DFT results

| formula | symmetry | system | method | remark | result | experiment |
|---|---|---|---|---|---|---|
| YTiO3 | #161 | - | DFT (PBEsol) | - | total magnetic moment per atom 0.20 Bohr magnetons per atom | YTiO3 (orthorhombic GdFeO3-type perovskite, Pnma): saturation moment per atom 0.168 μB (single crystal, 5 K, SQUID magnetometry) |
| MgZn3O4 | P3m1 | neutral Zn vacancy (site 1 of 3), 32-atom cell | DFT (PBEsol) | doubtful: the moment doesn't fit the electron count, so bands are partly filled on this k-mesh | total spin moment per cell 1.751 Bohr magnetons; maximum spin magnetic moment on a single atom 0.306 Bohr magnetons | - |
| matlockite-type SrFBr | P4/nmm | (100) surface, 10.4 Å film | PET-OMat-S (machine-learned potential) | - | surface energy 0.40 J/m^2 | - |
| FeNiCr2O8 | - | sheet | DFT (PBEsol) | doubtful | maximum spin magnetic moment on a single atom 1.947 Bohr magnetons | - |
| TiBr3 | R-3 | sheet, 2 layers | PBE+D3(BJ) | - | density of states N(E) averaged over approximately E_F ± 0.2 eV 0.733 states/eV per atom; spin polarization near E_F 99.99 %; maximum spin magnetic moment on a single atom 0.854 Bohr magnetons | - |
| ordered Cd0.25Hg0.25Zn0.5Se0.5S0.5 | #6 | In atom occupying a Hg lattice site (In_Hg), site fraction 1/4 | r2SCAN meta-GGA | - | ΔE_sub -0.15 eV | - |
| rhombohedral BiI3 | - | sheet, 2-layer stack | revTPSS | - | calculated E_g^dir 2.656 eV | bulk BiI3 (R-3): smallest direct gap 1.96 eV (single crystal, spectroscopic ellipsometry) |
| Sr4Hf2ZrNbO12 | #139 | - | MACE-MPA-0 (machine-learned potential) | - | E_form -3.33 eV per atom | - |
| SnSiO4 | Cmmm | Ga substituting for Sn, under +2% of biaxial strain in the (001) plane ({001} on the underlying tetragonal axes), 1 in 4 | DFT (PBEsol) | - | lattice constant a 6.400 angstrom; b 6.564 angstrom; unit cell dimension c 2.873 angstrom; mean distance between the dopant and its 6 nearest neighbours 2.005 angstrom; per-atom volume change ΔV/V_0 -1.611 % | - |
| Ga2AlNP2 | Imm2 | (100) surface, 7.3 Å film | DFT (PBE) | - | mean NN distance 2.127 angstrom; vertical distance between the film's topmost and bottommost nuclei 6.092 angstrom; shortest interatomic distance d_min 1.864 angstrom | - |
| SO3 | #167 | - | DFT (PBE) | - | volume per atom 8.1 Å^3/atom | SO3 (Pna21): volume 14.34 Å³/atom (diffraction) |
| TiTaNbC3 | #107 | (1 1 0)-oriented surface, 8.9 Å thick film | DFT-LDA | doubtful: it includes the strain energy of another functional's geometry | surface energy 2.00 J/m^2 | - |